First-principles data

formula, space group, system, method, remark, result, measured
monoclinic W2MoS6, Cm, -, PBE+D3(BJ), -, lattice parameter a 12.18 angstrom; b 3.156 angstrom; c 9.452 angstrom; D_calc 6.994 g cm⁻³; mean nearest-neighbor separation 2.403 angstrom; cell angle beta (conventional cell) 120.9 degrees, -
fct CoPt, -, -, WC, -, magnetic moment per atom 1.13 Bohr magnetons per atom, net moment = 1.2 μB/atom
orthorhombic Pb3ZrTi2O9, Cmm2, "substitutional Ta on the Ti site, 1 in 4", DFT (PBEsol), doubtful: it includes the strain energy of another functional's geometry, substitution energy 1.01 eV, -
hawleyite (cadmium sulphide), -, -, DFT (PBEsol), -, Γ-point frequency of the computational cell's topmost phonon branch 285.3 cm⁻¹, -
monoclinic AlBNP(010) slab, Cm, 6.1 Å film, DFT-LDA, -, computed smallest direct gap 1.217 eV, -
In2GaSb3, Cm, "As substituting for Sb (next to 2 Ga and 2 In), 1 in 15", PET-MAD-S 1.6 (machine-learned potential), -, substitution energy -0.14 eV, -
trigonal CdHgSTe, P3m1, "substitutional vanadium on the Cd site, under +0.8% of biaxial strain in the (0001) plane (on the ordered crystal's own axes), 25% V", HSE06 hybrid DFT, "doubtful: the moment doesn't fit the electron count, so bands are partly filled on this k-mesh", computed energy gap between occupied and unoccupied states 0.000 eV; net magnetic moment of the simulation cell (spin only) 2.749 Bohr magnetons; maximum spin magnetic moment on a single atom 2.358 Bohr magnetons, -
L12 Pd3Fe, Pm-3m, "neutral Fe-on-Pd antisite, 32-atom cell, Pd-rich", DFT-LDA, doubtful: it includes the strain energy of another functional's geometry, E_form 0.46 eV, -
monoclinic Mg2Zn3Cd3O8, Pm, -, r2SCAN meta-GGA, -, average nearest-neighbor distance around Zn (CN = 4) 2.004 angstrom; average nearest-neighbor distance around Cd (CN = 4) 2.186 angstrom, -
L12 trinickel silicide, -, "neutral interstitial H atom, 32-atom cell, Si-rich", DFT-LDA, doubtful: it includes the strain energy of another functional's geometry, E_form -0.74 eV, -
umangite (Cu3Se2), -, "(100) slab, 12.5 Å film", DFT (PBEsol), -, DOS within ~0.2 eV of EF 0.685 states/eV per atom, -
germanium arsenide, -, freestanding sheet, HSE06 hybrid DFT, -, computed E_gap 2.09 eV, -
trigonal InGa2Sb2Bi, P3m1, -, DFT (PBEsol), -, lattice parameter a 4.471 angstrom; c 10.95 angstrom; D_calc 6.188 g cm⁻³; mean nearest-neighbor separation 2.688 angstrom; minimum nearest-neighbour distance 2.651 angstrom, -
cubic diamond (carbon), -, "(111) slab, 12.3 Å film, hydrogen-capped", DFT (PBEsol), -, computed E_gap 2.75 eV, "bulk C (diamond, Fd-3m): band gap = 5.4 eV (298 K)"
Au3CuSn4, C2/m, "(100) surface, 11.0 Å film", DFT (PBE), -, surface energy 0.77 J/m^2, -
hexagonal rubidium manganese bromide(10-10) slab, P63/mmc, 13.2 Å film, DFT (PBE), -, magnetic moment per atom 1.00 Bohr magnetons per atom, -